DFT results

When B2 rhodium aluminide is calculated with HSE06, the ΔHf is -1.36 eV atom⁻¹. In experiments on RhAl (Pm-3m), the formation enthalpy is -212.7 kJ/mol, or -1.102 eV/atom (powder, direct synthesis calorimetry). When manganese dibromide in P-3m1 is calculated with revTPSS (remark: it relaxed far from the starting structure), the ΔHf is -0.86 eV atom⁻¹. Experiment gives MnBr2 (P-3m1) a formation enthalpy of -379 kJ/mol (trigonal, 298 K). When AlO8Te2V in P2_1/c is calculated with rVV10, the unit cell dimension a is 7.977 angstrom, the b lattice parameter is 4.859 angstrom, the lattice parameter c is 17.777 angstrom and the angle between the a and c axes is 113.28 °. Measurements on it find a = 7.935 Å (298 K, X-ray diffraction, on the paper's own axes). When NaCl-type lanthanum monosulphide is calculated with revPBE (remark: the same as its TO mode, since it is a metal in this method), the zone-centre longitudinal optic mode frequency is 244 1/cm. We ran vdW-DF-cx on beta-lead difluoride and found that its ΔHf is -2.38 eV atom⁻¹. When it is measured, the formation enthalpy is -676.13 kJ/mol (beta). When Ga3Rh in P4_2/mnm is calculated with r2SCAN, the lattice parameter c is 6.593 angstrom. When it is measured, a = 6.481, c = 6.527 Å (powder XRD). We ran LDA on tetragonal zircon BiVO4 in I41/amd and found that its unit cell dimension a is 7.222 angstrom and its lattice parameter c is 6.362 angstrom. Measurements on it find a = 7.303, c = 6.458 Å (dreyerite, zircon type). When type-a potassium copper trifluoride is calculated with r2SCAN (remark: with HSE06's ε∞), the highest Γ phonon frequency (with NAC) is 565 1/cm. When cotunnite-type calcium dihydride in Pnma is calculated with vdW-DF3-opt2, the ΔHf is -0.67 eV atom⁻¹. Experimentally, CaH2 (Pnma) has a formation enthalpy of -186.2 kJ/mol (298 K). When fluorite-type strontium dichloride in Fm-3m is calculated with PBE0, the highest Γ phonon frequency (with NAC) is 225 1/cm and the zone-centre longitudinal optic mode frequency is 225 1/cm. In experiments on it, the zone-centre LO phonon is 228 cm⁻¹ (fluorite, single crystal, infrared). When Lu5Si3 in P6_3/mcm is calculated with r2SCAN, the mean atomic volume is 22.2 Å³/atom. Measurements on Lu5Si3 (P63/mcm) find a volume of 22.35 Å³/atom (diffraction). We ran PBE on hawleyite (cadmium(II) sulfide) and found that its rigidity modulus μ of the isotropic aggregate is 17.5 GPa, its aggregate Young's modulus is 47.4 GPa, its polycrystalline Poisson's ratio ν is 0.352, its elastic stiffness constant C11 is 66.5 GPa, its elastic stiffness constant C12 is 46.8 GPa and its elastic stiffness constant C13 is 46.8 GPa. As measured, CdS (P63mc) has a Young's modulus of 45 GPa and a Poisson's ratio of 0.364 (isotropic average of measured elastic constants). As measured, CdS (hexagonal, P63mc) has a shear modulus of 15 GPa (293 K, polycrystal average from single-crystal data). When sigma-AlTa2 in P4_2/mnm is calculated with B3LYP, the mean atomic volume is 17.4 Å³/atom. When tetragonal thallium indium telluride in I4/mcm is calculated with vdW-DF3-opt2, the unit cell dimension a is 8.500 angstrom and the lattice parameter c is 7.224 angstrom. In the lab, it shows a = 8.494, c = 7.181 Å (diffraction). When α-cuprous azide is calculated with rVV10, the ΔHf is 0.55 eV atom⁻¹. Measurements on it find a formation enthalpy of 66.7 kcal/mol (298 K). When lacunar spinel AlS8V4 in F-43m is calculated with rVV10, the ΔHf is -1.04 eV atom⁻¹. We ran r2SCAN0 on Re4Si7 in Cm and found that its ΔHf is -0.60 eV atom⁻¹. When half-Heusler MnPtSn in F-43m is calculated with PBE0, the unit cell dimension a is 6.255 angstrom. As measured, MnPtSn (F-43m) has a = 6.264 Å (diffraction). We ran PBEsol on Li3BO3 in P21/c and found that its unit cell dimension a is 3.243 angstrom, its b lattice parameter is 9.157 angstrom, its lattice parameter c is 8.281 angstrom and its angle between the a and c axes is 100.97 °. When Na2In2GeSe6 in Cc is calculated with HSE06, the unit cell dimension a is 12.747 angstrom, the b lattice parameter is 8.347 angstrom, the lattice parameter c is 12.983 angstrom and the angle between the a and c axes is 108.35 °. We ran r2SCAN on TmZn in Pm-3m and found that its rigidity modulus μ of the isotropic aggregate is 41.5 GPa, its aggregate Young's modulus is 104 GPa, its polycrystalline Poisson's ratio ν is 0.258, its elastic stiffness constant C11 is 107 GPa, its elastic stiffness constant C12 is 54.6 GPa and its elastic stiffness constant C13 is 54.6 GPa. When it is measured, the shear modulus is 38.1 GPa (single crystal, 300 K, Hill average of measured single-crystal elastic constants), the Young's modulus is 97 GPa (single crystal, 300 K, Hill average of measured single-crystal elastic constants), the Poisson's ratio is 0.27 (single crystal, 300 K, Hill average of measured single-crystal elastic constants), the C11 is 103 GPa (300 K) and the C12 is 55.23 GPa (300 K). We ran r2SCAN+rVV10 on β-CdTeO3 in Pnma and found that its ΔHf is -1.29 eV atom⁻¹. In the lab, CdTeO3 (phase not stated) shows a formation enthalpy of -645.6 kJ/mol, or -1.338 eV/atom (crystalline). When tetradymite-type Sb2Te2Se in R-3m is calculated with LAK, the sound velocity, longitudinal is 2.82 km s⁻¹, the transverse sound velocity vt is 1.54 km s⁻¹ and the Debye temperature is 148 K. When Cu2InMn in Fm-3m is calculated with HSE06+D3, the total magnetic moment per atom is 1.08 μB per atom. Experimentally, it has a saturation moment per atom of 1 μB (moment per Mn). We ran OFR2 on α-ditantalum carbide in P-3m1 and found that its unit cell dimension a is 3.102 angstrom and its lattice parameter c is 4.927 angstrom. When Ta2C (P-3m1) is measured, a = 3.091 Å (α, hexagonal). We ran PBEsol on hcp Mg in P63/mmc and found that its elastic stiffness constant C33 is 67.9 GPa, its elastic stiffness constant C44 is 18.8 GPa and its elastic stiffness constant C66 is 17.5 GPa. Experimentally, it has a C33 of 61 GPa (hexagonal, single crystal, 293 K, isothermal), a C44 of 16.4 GPa (hcp, single crystal, 300 K) and a C66 of 16.8 GPa (hcp, single crystal, from (c11-c12)/2). We ran r2SCANh on rock-salt NaCl and found that its unit cell dimension a is 5.606 angstrom. Experimentally, it has a = 5.628 Å (rock salt, native rock salt, trace KCl). When EuGa2Se4 in Fddd is calculated with vdW-DF2, the spin magnetic moment μS on the europium atom is 6.85 μ_B. When rutile-type cobalt difluoride is calculated with LDA, the ΔHf is -1.74 eV atom⁻¹. In the lab, it shows a formation enthalpy of -666 kJ/mol (tetragonal). We ran r2SCAN on Br9Rb3Sb2 in P-3m1 and found that its unit cell dimension a is 7.871 angstrom and its lattice parameter c is 9.700 angstrom. Experimentally, it has a = 7.939, c = 9.718 Å (diffraction). We ran PBE+D3 on KB6 in Pm-3m and found that its ΔHf is -0.03 eV atom⁻¹. When pyrite-type cobalt diselenide is calculated with PBE0, the computed lowest direct bandgap is 1.09 eV.